First-principles data

Within r2SCAN+rVV10, a (10-14)-oriented Tl6SnBr8 surface [R-3, rhombohedral] is found to have a surface energy of 0.23 J m⁻².
BiO(NO3) [Aem2] was studied in r2SCAN+D4, where its density equals 5.99 g/cm^3 and its formation energy with respect to competing phases equals 39 meV per atom. In experiments on BiO(NO3) (phase not stated), the density is 4.93 g/cm³ (298 K).
The (401) surface of CaCdSb2 [Pnma] was studied in r2SCAN+rVV10, where its surface energy equals 0.59 J m⁻².
a (4 1 1)-oriented TbAgAs2 surface [Pnma, orthorhombic] was studied in DFT (r2SCAN), where its adsorption energy E_ads of O at the r2SCAN level equals -0.151 eV, its *OOH adsorption energy ΔE from r2SCAN equals 2.37 eV and its difference in adsorption energy (O minus OOH) at the r2SCAN level equals -2.52 eV.
Within DFT (r2SCAN), ScInTe3 [R3m, rhombohedral] is found to have an enthalpy of formation of -0.94 eV per atom.
BaGa2Se2S2 [Cccm, orthorhombic] was studied in r2SCAN+rVV10, where its cell volume per atom equals 27.1 Å³/atom.
ThHf2Co9 [R-3m] was studied in DFT (r2SCAN), where its enthalpy of formation equals -0.16 eV per atom.
Within r2SCAN, for its lowest face, TlMo6O17 [P-3m1, trigonal] is found to have a surface energy γ of 0.21 J m⁻² and a WF of 4.72 eV.
Within DFT (r2SCAN), a (0 1 0)-oriented Sc3IrO surface [Cmcm, orthorhombic] is found to have a vacuum work function of 3.42 eV.
The (110) surface of Rb2ZrTe3 [P21/c] was studied in r2SCAN+rVV10 (remark: perhaps lowered by a distortion), where its surface energy equals 0.29 J m⁻².
Within r2SCAN+rVV10, Y4HgSe2 [Cmcm, orthorhombic] is found to have a density of 6.43 g/cm^3, a formation energy with respect to competing phases of 13 meV per atom, a cohesive energy Ec of 4.74 eV per atom and a Fermi-level density of states of 0.63 per eV per atom.
Within DFT (r2SCAN), MgCdSe2 [P-4m2] is found to have a theoretical minimum direct band gap of 1.79 eV.
Within DFT (r2SCAN), LaCuZnP2 [P3m1, trigonal] is found to have an enthalpy of formation of -0.91 eV per atom.
Within hybrid DFT (HSE06), gamma-silicon nitride is found to have a net magnetization of 0.00 Bohr magnetons per atom.
Within DFT (r2SCAN), BaMn2P2 [I4/mmm, tetragonal] is found to have a max. atomic moment of 3.71 μ_B and a magnetic polarization J of 0.00 T. Experimentally, BaMn2P2 (I4/mmm) has an ordered moment of 4.2 μB (ThCr2Si2-type tetragonal, powder, for Mn, neutron diffraction).
TiTeSe [P3m1] was studied in r2SCAN+D4, where its enthalpy of formation equals -1.08 eV per atom.
Cu2HgSiSe4 [I-42m, tetragonal] was studied in r2SCAN+rVV10, where its proportion of the equilibrium crystal habit covered by {001} faces equals 17.7 %.
Within DFT (r2SCAN), He_i in α-nickel(II) sulfide [P6_3/mmc, hexagonal] is found to have an E_bind (single He interstitial) of -2.26 eV, a relaxation volume Ω_rel of an interstitial helium atom of 6.8 Å^3 and a M_tot(host cell + one He atom) − M_tot(host cell) of 0.00 μ_B.
Within DFT (r2SCAN), the (11-20) surface of MgPtCd [P63/mmc] is found to have a surface energy of 0.99 J m⁻².
V_Mo[0] in MoTeSe [P-3m1, trigonal] (Mo-rich growth conditions) was studied in r2SCAN+rVV10, where its formation enthalpy equals 4.59 eV.
Within DFT (r2SCAN), PmNiSi3 [I4mm] is found to have a compression modulus of 121 GPa.
a (2 1 1)-oriented PdIn2 surface [Fm-3m, cubic] was studied in r2SCAN+rVV10, where its surface energy equals 1.15 J m⁻².
Sr6HfO8 [Fm-3m] was studied in r2SCAN0, where its theoretical band gap equals 6.15 eV.
Within DFT (r2SCAN), Mg2AgIn [P4/mmm, tetragonal] is found to have a density of 5.56 g/cm^3, a formation energy with respect to competing phases of 16 meV per atom, a cohesive energy Ec of 2.33 eV per atom and a Fermi-level density of states of 0.31 per eV per atom.